Computed values

| formula | space group | system | functional | result | measured |
|---|---|---|---|---|---|
| K5Te3 | I4/m | compare: mixture | DFT-LDA | V_LDA 34.15 A^3/atom; energy of formation ΔE_f (DFT-LDA) -1.011 eV/atom | volume 38.71 Å³/atom (diffraction) |
| CsI | Fm-3m | - | r²SCAN+rVV10 | calculated band gap 4.45 eV | CsI (B2 (CsCl-type), Pm-3m): band gap 6.3 eV |
| ordered GeTe₀.₅Se₀.₅ | R3̄m | - | r²SCAN+rVV10 | total magnetic moment per atom 0.00 μB per atom | - |
| Ga2Te5 | I4/m | - | a learned potential, quasi-harmonic to first order, on a structure that the potential relaxed and DFT didn't | coefficient of linear thermal expansion parallel to c at 300 K (machine learning force field) 10.8 10⁻⁶/K | - |